First-principles data

GFN1-xTB (tight binding) run on Ti6CN5 (P2/m, monoclinic), +0.8% biaxial strain in the (001) plane finished: mean atomic volume = 9 A^3/atom
DFT (PBEsol) run on HfMoSi (Pnma, orthorhombic), +6.75% shear strain between [010] and [001] finished: near-Fermi-level density of states (DOS, window half-width ≈ 0.4 eV) = 0.433 states/eV per atom, strain-induced change in total energy = 30.21 meV per atom, shear stress τ = 8.823 GPa
r2SCAN meta-GGA run on PbZnSSe (P4/mmm, tetragonal), at 6 GPa finished: near-Fermi-level density of states (DOS, window half-width ≈ 0.2 eV) = 0.180 states/eV per atom, ⟨vF⟩ = 7.948 10⁵ m/s
PBE+D3(BJ) run on AsSbSTe2 (R3m, rhombohedral) finished: lowest optical-branch frequency at the BZ center (negative for an imaginary mode) = 48.06 cm-1
revPBE run on Al finished: single-crystal elastic constant C44 = 30.11 GPa; vs experiment: C44 = 28.4 GPa (fcc, single crystal, 298 K)
DFT (PBEsol) run on ordered Si0.5Ge0.5 (P3m1, trigonal), +2.4% uniaxial strain along [11-20] finished: strain-induced change in total energy = 5.376 meV per atom, uniaxial stress (tension positive) = 3.313 GPa
r2SCAN meta-GGA run on MnFe3 (Pmm2), -0.8% biaxial strain in the (010) plane finished: mean atomic volume = 10 A^3/atom
DFT (PBEsol) run on TaAs (I4_1md, tetragonal) (remark: doubtful) finished: Voigt–Reuss–Hill shear modulus = 98.10 GPa, single-crystal elastic constant C44 = 90.25 GPa
DFT-LDA run on FeMn2CGa (P4/mmm, tetragonal) finished: near-Fermi-level density of states (DOS, window half-width ≈ 0.2 eV) = 0.846 states/eV per atom, spin polarisation near the Fermi level = -30.40 %, max. atomic spin moment ms = 1.295 μB
PET-OMat-S (machine-learned potential) run on zhangpeishanite (BaFCl) finished: mean atomic volume = 24 A^3/atom; vs experiment: volume = 23.25 Å³/atom (diffraction)
DFT (PBEsol) run on Pd2NCl (P-4m2, tetragonal) (remark: without LO-TO splitting) finished: ω_max(Γ) = 713 cm-1
DFT-LDA run on GaInBN3 (P3m1, trigonal) finished: mean atomic volume = 11 A^3/atom
HSE06@PBE run on In6Se7 (P21/m) (remark: doubtful: the step to a band edge, which was taken from another method's bands, may not hold here) finished: calculated lowest direct bandgap = 0.565 eV; vs experiment: smallest direct gap = 0.81 eV (20 K, microthermoreflectance)
rev-vdW-DF2 run on CuSnO2 (P4mm, tetragonal), -1% biaxial strain in the (001) plane finished: cell parameter a = 3.789 Å, cell length c = 4.448 Å, mass density = 5.571 g/cm³, average nearest-neighbor distance = 2.013 Å, minimum first-shell distance around Cu = 1.933 Å, longest Cu–X distance (X = first-shell neighbor) = 1.933 Å
GFN1-xTB (tight binding) run on Ti4CN3 (Pm-3m, cubic) finished: mean atomic volume = 9 A^3/atom
DFT (PBE) run on Sr5Sb3O12 (P-1, triclinic), +1.6% uniaxial strain along [010] finished: near-Fermi-level density of states (DOS, window half-width ≈ 0.4 eV) = 0.098 states/eV per atom, strain-induced change in total energy = 1.464 meV per atom, uniaxial stress (tension positive) = 2.123 GPa
DFT-LDA run on ordered Ga0.5Al1.5O3 (R3, rhombohedral), +1.5% biaxial strain in the (0001) plane finished: mean atomic volume = 9 A^3/atom
r2SCAN meta-GGA run on ordered Cd0.5Zn0.5Te (P3m1, trigonal) (remark: without LO-TO splitting) finished: ω_max(Γ) = 170 cm-1
r2SCAN meta-GGA run on As4P3I3, freestanding sheet, +2% biaxial strain in its plane (remark: doubtful) finished: ionization potential = 5.6 eV
r2SCAN meta-GGA run on WNb3 (P4/mmm, tetragonal), +1.6% biaxial strain in the (100) plane finished: near-Fermi-level density of states (DOS, window half-width ≈ 0.2 eV) = 1.057 states/eV per atom, strain-induced change in total energy = 2.992 meV per atom, direction-averaged in-plane stress σip (positive for tension) = 2.044 GPa
rev-vdW-DF2 run on LiAgCl2 (I41/amd) (remark: doubtful: it includes the strain energy of another functional's geometry) finished: ΔEf = -1.3 eV atom⁻¹
PW91 run on Sc2In (P6_3/mmc, hexagonal) (remark: doubtful: it includes the strain energy of another functional's geometry) finished: ΔEf = -0.4 eV atom⁻¹
PET-MAD-S 1.6+D3(BJ) (machine-learned potential) run on CuZn2GaS4 (I-42m), -1% uniaxial strain along [001] finished: strain-induced change in total energy = 0.293 meV per atom, uniaxial stress (tension positive) = -0.505 GPa
DFT (PBE) run on wurtzite GaN (P63mc), +1.5% biaxial strain in the (11-20) plane finished: cell parameter a = 3.247 Å, cell length c = 5.320 Å, mass density = 5.793 g/cm³, average nearest-neighbor distance = 1.976 Å, minimum first-shell distance around Ga = 1.976 Å, longest Ga–X distance (X = first-shell neighbor) = 1.996 Å; vs experiment: unstrained GaN (hexagonal, P63mc): a = 3.19, c = 5.18 Å; unstrained GaN (wurtzite, P63mc): density = 6.1 g/cm³ (300 K)